Calculated properties

Q: What does PET-OMat-S (machine-learned potential) give for PdPt3 [P4/mmm, #123]?
A: The E_form is -0.02 eV/atom.

When Nb3Au (Pm-3n) is measured, the volume is 17.66 Å³/atom (diffraction).
Q: What does GGA-PBEsol give for Nb3Au [Pm-3n]?
A: The V/N is 17.3 Å3/atom.

Q: What does PET-OMat-S (machine-learned potential) give for dipotassium disulfide [P-62m, #189]?
A: The V/N is 31.5 Å3/atom.

Task: estimate the GGA-PBE result for ZrIr4Ga [F-43m, #216] (remark: doubtful: it includes the strain energy of another functional's geometry).
Answer: E_form -0.23 eV/atom

Q: What does PET-OMat-S (machine-learned potential) give for Ag2In [P63/mmc, #194]?
A: The V/N is 19.8 Å3/atom.

When TiAg (P4/mmm) is measured, the volume is 17.17 Å³/atom (diffraction).
Q: What does r2SCAN meta-GGA give for gamma-CuTi-type TiAg?
A: The V/N is 17.2 Å3/atom.

Measurements on AgGaTe2 (chalcopyrite, I-42d) find a density of 6.05 g/cm³ (X-ray).
Task: estimate the r2SCAN meta-GGA result for silver gallium telluride [C2/m, #12].
Answer: D_calc 7.254 g/cc, mean distance to the closest neighbouring atom 2.893 angstrom, lattice parameter a 7.120 angstrom, length of lattice vector b 4.105 angstrom, c 7.179 angstrom and ∠(a, c) of the conventional cell 109.2 deg

Task: estimate the PW91 result for MgZnSi2As4 [I-4, #82] (-2.4% [110] uniaxial strain) (remark: doubtful).
Answer: electron band mass 0.18 m0

Q: What does GGA-PBE give for SnGeSe2 [Pmn21]?
A: The calculated bandgap energy is 0.47 eV.

Q: What does GGA-PBEsol give for CrTiNbN3 [P3m1, #156] (biaxial ε∥ = -1%, (11-20) plane)?
A: The lattice parameter a is 2.989 angstrom, the c is 7.152 angstrom, the D_calc is 6.989 g/cc, the mean distance to the closest neighbouring atom is 2.066 angstrom, the shortest bond length from N to its first coordination sphere is 2.031 angstrom and the largest N–ligand distance in the first coordination shell is 2.181 angstrom.

Q: What does GGA-PBEsol give for Ga4SbAs2P [P-42m, #111] (remark: doubtful: the gap is so narrow that the bands may be crossed or inverted)?
A: The calculated direct gap Eg,dir is 0.136 eV.

Q: What does GGA-PBE give for Mg3CdZn2O6 [P3m1, #156]?
A: The calculated bandgap energy is 0.60 eV.

Task: estimate the PET-OMat-S (machine-learned potential) result for Eu2STe [P4/mmm].
Answer: Voigt–Reuss–Hill shear modulus 27.87 GPa, polycrystalline Young's modulus (Hill) 68.06 GPa, elastic stiffness constant C11 76.43 GPa, elastic stiffness constant C12 36.24 GPa, elastic stiffness constant C13 9.21 GPa and elastic stiffness constant C33 103.8 GPa

Task: estimate the GGA-PBEsol result for LiGaMo2O8 [P-1, #2] ((010) in-plane biaxial strain of -3.6%, no out-of-plane cell relaxation) (remark: without LO-TO splitting).
Answer: maximum zone-center phonon frequency (no LO-TO splitting) 990 1/cm

Q: What does PET-OMat-S (machine-learned potential) give for Ag2Cu3NiSn2 [Pm, #6] ((100) in-plane biaxial strain of +3%, no out-of-plane cell relaxation)?
A: The strain energy is 17.05 meV per atom and the average in-plane stress (tensile positive) is 5.272 GPa.

Q: What does GGA-PBEsol give for CeLaZn4 [Imm2, #44] (biaxial ε∥ = -1.5%, (001) plane)?
A: The largest single-site spin moment (m_max) is 0.296 μB, the strain energy is 2.363 meV per atom and the average in-plane stress (tensile positive) is -1.135 GPa.